{"formula": "InAlPBi", "sg": "Pm", "xc": "PET-OMAD-S+D3(BJ) (machine-learned potential)", "incompressibility [GPa]": 56}
{"formula": "NaAgHgTe2", "sg": "P-4m2", "xc": "AM05", "lowest ω_opt(Γ) (< 0 if imaginary) [1/cm]": 26.77}
{"formula": "FeCo2NiB4", "sg": "Pm, No. 6", "case": "-1% uniaxial strain along [010]", "xc": "DFT (PBEsol)", "remark": "doubtful", "electronic density of states near the Fermi level (within about 0.2 eV) [states/eV per atom]": 0.274}
{"formula": "low cristobalite (silicon(IV) oxide)", "case": "+1.5% shear strain between [110] and [001]", "xc": "DFT (PBEsol)", "computed band gap [eV]": 5.56, "experiment": "unstrained SiO2 (amorphous, fused silica): band gap 9.0 eV (298 K)"}
{"formula": "Co2Ni2Al3", "sg": "R-3m", "case": "+1.2% biaxial strain in the (0001) plane", "xc": "DFT (PBEsol)", "volume per atom [Å^3/atom]": 12.3}
{"formula": "SrCu2Sb2", "sg": "P-3m1", "xc": "DFT (PBE)", "volume per atom [Å^3/atom]": 25.2}
{"formula": "Ga2SiO5", "sg": "Pnma, No. 62", "case": "-3% biaxial strain in the (010) plane", "xc": "DFT (PBE)", "computed band gap [eV]": 3.39}
{"formula": "SnSiO4", "sg": "P-3m1, No. 164", "xc": "r2SCAN meta-GGA", "volume per atom [Å^3/atom]": 21.7}
{"formula": "Cd2SSe", "sg": "P-4m2, No. 115", "case": "+1.5% biaxial strain in the (001) plane", "xc": "vdW-DF-cx", "computed minimum direct energy gap [eV]": 0.777}
{"formula": "Co3Ni2Si10", "sg": "Immm, No. 71", "xc": "PET-OMat-S (machine-learned potential)", "volume per atom [Å^3/atom]": 12.9}
{"formula": "SnNCl", "sg": "P3m1, No. 156", "xc": "GW (G₀W₀@PBE)", "computed band gap [eV]": 1.75}
{"formula": "Al2AsSb", "sg": "P-4m2, No. 115", "case": "+2% uniaxial strain along [110]", "xc": "DFT (PBE)", "lowest ω_opt(Γ) (< 0 if imaginary) [1/cm]": 80.82}
{"formula": "NaLiNb2O6", "sg": "R3, No. 146", "case": "+1.5% biaxial strain in the (0001) plane", "xc": "PBE0@PBE", "computed minimum direct energy gap [eV]": 5.793}
{"formula": "NaAg3I4", "sg": "P-43m, No. 215", "xc": "DFT (PBE)", "unit cell dimension a [Å]": 6.748, "ρ [g/cm^3]": 4.617, "average nearest-neighbor distance [Å]": 2.901}
{"formula": "Ni", "sg": "Fm-3m", "xc": "DFT (PBE)", "⟨vF⟩ [10⁵ m/s]": 2.794, "spin polarization near EF [%]": -79.91, "G_VRH [GPa]": 94.30, "second-order elastic constant C44 [GPa]": 129.1, "highest spin magnetic moment among all atomic sites [μ_B]": 0.669, "polycrystalline shear wave velocity [km s⁻¹]": 3.248, "experiment": "shear modulus 78 GPa (approximate), C44 125 GPa (fcc), ordered moment 0.6 μB (for Ni, reduced to saturation at 0 K), transverse speed of sound 2.96 km/s (293 K, isotropic solid)"}
{"formula": "CdSn2ZnO4", "sg": "Pmm2", "case": "at 6 GPa", "xc": "r²SCAN+D3(BJ)", "maximum first-shell bond length around tin [Å]": 2.158, "ΔV/V0 [%]": -13.37}
{"formula": "BaAl2HfO6", "sg": "I-42m, No. 121", "xc": "PBE0@PBE", "computed band gap [eV]": 5.81}
{"formula": "FeTaS4", "sg": "P-6m2, No. 187", "case": "+1.5% biaxial strain in the (0001) plane", "xc": "rev-vdW-DF2", "electronic density of states near the Fermi level (within about 0.2 eV) [states/eV per atom]": 0.674, "spin polarization near EF [%]": -16.35, "highest spin magnetic moment among all atomic sites [μ_B]": 1.509, "strain energy [meV/atom]": 4.939, "average in-plane normal stress (+ tensile, − compressive) [GPa]": 3.019}
{"formula": "Li2SnTeO6", "sg": "R3, No. 146", "xc": "r2SCAN meta-GGA", "effective mass of electrons [m_e]": 0.47}
{"formula": "In5AlAs6", "sg": "P3m1, No. 156", "xc": "DFT-LDA", "volume per atom [Å^3/atom]": 26.6}
{"formula": "Na3V6N11", "sg": "P4bm, No. 100", "case": "-3% uniaxial strain along [100]", "xc": "r²SCAN+D3(BJ)", "volume per atom [Å^3/atom]": 13.4}
{"formula": "CoAgCuAl", "sg": "I-4m2, No. 119", "case": "-2% biaxial strain in the (001) plane", "xc": "DFT (PBEsol)", "net magnetic moment μ [Bohr magnetons per atom]": 0.00}
{"formula": "Ba2MgFe4Si4", "sg": "Cmcm, No. 63", "xc": "DFT (PBE)", "highest spin magnetic moment among all atomic sites [μ_B]": 1.530}
{"formula": "CsCl-type caesium bromide", "xc": "PET-OMat-S+D3(BJ) (machine-learned potential)", "volume per atom [Å^3/atom]": 40.0}